{"compound": "HfPt12Pb3", "space_group": "P4/mmm", "method": "DFT-r2SCAN", "magnetic moment [μB/atom]": 0.00}
{"compound": "Rb2MnF4", "space_group": "I4/mmm", "method": "r²SCAN+U", "magnetic moment [μB/atom]": 0.00}
{"compound": "BaCu2Ge", "space_group": "No. 59", "method": "DFT-r2SCAN", "V/N [Å³ per atom]": 21.8}
{"compound": "TlSc3N2", "space_group": "No. 194", "method": "DFT-r2SCAN", "bulk modulus B [GPa]": 130}
{"compound": "GaAlSe3", "space_group": "No. 9", "system": "substitutional fluorine impurity at the selenium site (FSe)", "method": "the study of a defect in HSE06 (with r²SCAN+rVV10's lattice and size correction)", "donor level below the CBM (HSE06) [eV]": 1.01, "HSE06 acceptor ionisation energy of the defect, measured from the top of the valence band [eV]": 1.52, "deepest defect transition level measured from the nearer of the VBM and CBM (HSE06) [eV]": 1.01}
{"compound": "ordered As2Te2.5Se0.5", "space_group": "No. 8", "method": "DFT-HSE06", "theoretical lowest direct bandgap [eV]": 0.56}
{"compound": "CoTiO3", "space_group": "R3c", "method": "DFT-r2SCAN", "V/N [Å³ per atom]": 10.2, "measured": "CoTiO3 (R-3): volume 10.31 Å³/atom (diffraction)"}
{"compound": "NaCu7Zn16Al8S32", "space_group": "No. 121", "method": "B3LYP", "density [g cm⁻³]": 3.52, "signed distance to the hull of all other phases (positive above) [meV per atom]": 8}
{"compound": "PaSc3Ru3", "space_group": "No. 107", "system": "(001) slab", "method": "RPBE", "energy of adsorption of CO (GGA-RPBE) [eV]": -2.90}
{"compound": "HfAu", "space_group": "No. 129", "method": "DFT-PBEsol", "bulk modulus B [GPa]": 157}
{"compound": "Zn16PoO15", "space_group": "No. 8", "method": "B3LYP", "theoretical band-gap energy [eV]": 1.56}
{"compound": "K3TeF7", "space_group": "Cm", "method": "r²SCAN+rVV10", "heat of formation [eV/atom]": -2.71}